[MACE-MPA-0 (machine-learned potential)] Ba2SrMn2O8 (R-3m, #166), ε_biax = -0.75% in the (0001) plane: min. optical phonon freq. at Γ (imag. as negative) = -84.94 1/cm
[HISS] RhSb (P63/mmc) (remark: without LO-TO splitting): highest-frequency Γ mode without LO–TO splitting = 260 1/cm
[PBEsol] CaMgTe2 (R-3m, #166) (remark: without LO-TO splitting): highest-frequency Γ mode without LO–TO splitting = 246 1/cm
[PBEsol] Co2LiSn (Fm-3m, #225): volume per atom = 12.5 Å3/atom
[TM] A15 Mo3Si (Pm-3n, #223): enthalpy of formation = -0.40 eV atom⁻¹; vs experiment: formation enthalpy = -117 kJ/mol, or -0.302 eV/atom (298 K)
[PBEsol] Rh2Cd3AuZn6 (I4mm, #107): density of states within about 0.4 eV of the Fermi energy = 0.310 states/eV per atom, maximum phonon frequency at Γ (simulation cell) = 232.8 1/cm
[GAM] Ga5Al2As4Sb3 (R3m): enthalpy of formation = -0.07 eV atom⁻¹
[r2SCAN] Cd6HgSe3Te4 (R3m): enthalpy of formation = -0.57 eV atom⁻¹
[rVV10] NbSnS2Se2 (P-6m2, #187), under an applied pressure of 2 GPa: volume per atom = 21.9 Å3/atom
[PBEsol] 4H-ZnS (P63mc), +0.5% uniaxial strain along [0001]: calculated minimum direct energy gap = 2.101 eV; vs experiment: unstrained ZnS (4H, P63mc): band gap = 3.85 eV
[SevenNet-l3i5 (machine-learned potential)] WMoSi2 (Imm2): enthalpy of formation = -0.23 eV atom⁻¹
[r²SCAN+rVV10] GaSb3STe5 (R3m, #160): volume per atom = 29.7 Å3/atom
[PET-OMAD-S (machine-learned potential)] BaPt2Zn2 (I4/mmm, #139): volume per atom = 20.3 Å3/atom
[r2SCAN] V2MoO8 (Cmm2), -2% uniaxial strain along [001]: cell parameter a = 3.651 Å, unit cell dimension b = 19.19 Å, length of lattice vector c = 4.062 Å, ρ = 3.803 g/cm3, mean distance to the closest neighbouring atom = 1.721 Å, min. V–1NN distance = 1.583 Å; vs experiment: V2MoO8 (Cmm2): a = 3.62, b = 19.4, c = 4.13 Å (diffraction, on the paper's own axes)
[PBEsol] ordered PtIn0.5Ga0.5 (P4/mmm, #123): min. optical phonon freq. at Γ (imag. as negative) = 46.59 1/cm
[PBEsol] SrAl2C2 (P-3m1, #164): stiffness matrix element C13 = 48.60 GPa, stiffness matrix element C33 = 256.9 GPa, stiffness matrix element C44 = 100.9 GPa, ν_H = 0.164, polycrystalline longitudinal sound velocity = 8.143 km/s, S-wave velocity of the polycrystalline material = 5.163 km/s
[HSE06+D3] C3BrN (P21/m, #11), under an applied pressure of 3 GPa: cell parameter a = 4.882 Å, unit cell dimension b = 5.767 Å, length of lattice vector c = 5.854 Å, ρ = 2.651 g/cm3, mean distance to the closest neighbouring atom = 1.297 Å, min. C–1NN distance = 1.158 Å
[PBEsol] MoRu2Ni2 (I4mm): enthalpy of formation = 0.13 eV atom⁻¹
[PBEsol] ordered TaW1.5Mo0.5 (Amm2, #38): volume per atom = 16.2 Å3/atom
[PBEsol] LaLuPt2 (Amm2, #38): min. optical phonon freq. at Γ (imag. as negative) = 66.40 1/cm
[HSE06] LiAgCu (Imm2, #44), cell parameters taken from AuAgCu: calculated VBM–CBM gap = 0.00 eV
[HSE06+D3(BJ)] NbMoSe3Te (P3m1, #156), ε_biax = -1% in the (0001) plane: density of states within about 0.2 eV of the Fermi energy = 0.363 states/eV per atom, E(ε) − E(0) = 3.129 meV per atom, mean in-plane normal stress in the tension-positive convention = -2.272 GPa
[PET-OMAD-S (machine-learned potential)] ScAlTa2O8 (P2/m, #10) (remark: without LO-TO splitting): highest-frequency Γ mode without LO–TO splitting = 817 1/cm
[vdW-DF-cx] NbNi2 (Immm, #71), ε_biax = +3.6% in the (001) plane: density of states within about 0.2 eV of the Fermi energy = 0.749 states/eV per atom, average v_F = 3.764 10⁵ m/s, E(ε) − E(0) = 37.08 meV per atom, mean in-plane normal stress in the tension-positive convention = 12.79 GPa
[RS-DDH] LiO (P42/mnm): calculated VBM–CBM gap = 7.63 eV; vs experiment: LiO (P63/mmc): optical gap = 3.0 eV (powder, 295 K, UV/Vis diffuse reflectance)
[LDA] MoNbPd4 (Pmmm, #47): density of states within about 0.2 eV of the Fermi energy = 0.653 states/eV per atom
[r2SCAN] NiNbAl2 (P4/mmm, #123): volume per atom = 14.4 Å3/atom
[PET-OMAD-S (machine-learned potential)] FeRuSi2 (P4/mmm, #123): volume per atom = 11.4 Å3/atom
[rVV10] ordered Zn0.25Cd0.75At2 (P-3m1, #164): direction-averaged hole mass m_h (harmonic mean) = 0.741 m_0, isotropic shear modulus μ (Hill approximation) = 7.61 GPa, VRH Young's modulus = 20.37 GPa, stiffness matrix element C11 = 40.13 GPa, stiffness matrix element C12 = 18.47 GPa, stiffness matrix element C13 = 12.39 GPa
[PET-OMat-S (machine-learned potential)] Pd2CuAl (I4/mmm, #139) (remark: without LO-TO splitting): highest-frequency Γ mode without LO–TO splitting = 265 1/cm
[AM05] LiScSe2 (R-3m, #166): min. optical phonon freq. at Γ (imag. as negative) = 129.5 1/cm
[PET-OMat-S (machine-learned potential)] Mg2AgAl (P63/mmc, #194): enthalpy of formation = -0.09 eV atom⁻¹